According to PBEsol, a (001) slab of TaHf2C3 in I4/mmm (film thickness 13.7 Å) has a theoretical bandgap of 0.00 eV. At the HSE06@PBE level, CdZnSSe in R3m shows a theoretical bandgap of 1.53 eV. Measurements on Cd0.5Zn0.5S0.5Se0.5 (wurtzite, P63mc) find a band gap of 2.45 eV (film, 300 K, optical transmission).